formula; space group; system; measured; theory; result
cubic B6Gd; Pm-3m, no. 221; in the LaB6 lattice; unstrained B6Gd (Pm-3m): ordered moment = 6.9 μB (for Gd, neutron diffraction); DFT-PBE; largest local magnetic moment (spin contribution) 6.594 Bohr magnetons
monoclinic Ni2O8Pb3; C2, no. 5; -; -; PBE+U; largest local magnetic moment (spin contribution) 1.760 Bohr magnetons
CdCr2B2O7; Pmn21; -; -; PBE+U; largest local magnetic moment (spin contribution) 2.960 Bohr magnetons
hexagonal MnTe; P63/mmc, no. 194; (0001) biaxial strain, ε∥ = +2%, ε⊥ = 0; MnTe (P63/mmc): ordered moment = 4.62 μB (for Mn, at 2 K, by neutron diffraction, on a single crystal); DFT-r2SCAN; largest local magnetic moment (spin contribution) 4.164 Bohr magnetons
rhombohedral Ni3O4Zn; R-3m, no. 166; (0001)-plane biaxial strain: +2%; -; vdW-DF; largest local magnetic moment (spin contribution) 1.343 Bohr magnetons
tetragonal CrN; I4/mmm, no. 139; (001) biaxial strain, ε∥ = +2.4%, ε⊥ = 0; unstrained CrN (NaCl type): ordered moment = 2.4 μB (for Cr, low temperature, neutron diffraction); PW91; largest local magnetic moment (spin contribution) 2.092 Bohr magnetons
hexagonal Br3NiRb; P63/mmc, no. 194; -; -; DFT-PBE; largest local magnetic moment (spin contribution) 1.386 Bohr magnetons
rhombohedral O11SrTa2V2; R-3m, no. 166; -; -; PBE+U; largest local magnetic moment (spin contribution) 0.000 Bohr magnetons
monoclinic Cl2V; C2/m, no. 12; under +1.5% shear between [010] and [001]; -; PBE+D3(BJ); "largest local magnetic moment (spin contribution) 2.474 Bohr magnetons; E_strained − E_unstrained 0.123 meV/atom; shear stress τ 0.128 GPa"
tetragonal Ge4Mn3Ni9; P4/mmm, no. 123; -; -; DFT-PBE; largest local magnetic moment (spin contribution) 3.290 Bohr magnetons
trigonal CoOSZn; P3m1, no. 156; -; -; SCAN; largest local magnetic moment (spin contribution) 2.618 Bohr magnetons
FeMnP2S6; -; 2D slab; -; DFT-r2SCAN; largest local magnetic moment (spin contribution) 4.353 Bohr magnetons
monoclinic HfO8Ti2V; P2, no. 3; -; -; DFT-r2SCAN; largest local magnetic moment (spin contribution) 0.755 Bohr magnetons
monoclinic Fe2K3O6Sb; C2/m, no. 12; -; -; PBE+U; largest local magnetic moment (spin contribution) 3.750 Bohr magnetons
hexagonal F9NiRbZn3; P-6c2, no. 188; -; -; PBE+U; largest local magnetic moment (spin contribution) 1.840 Bohr magnetons
KFeS2; C2; on the lattice of KFeSe2; unstrained KFeS2 (C2/c): ordered moment = 2.43 μB (for Fe); DFT-PBE; largest local magnetic moment (spin contribution) 2.760 Bohr magnetons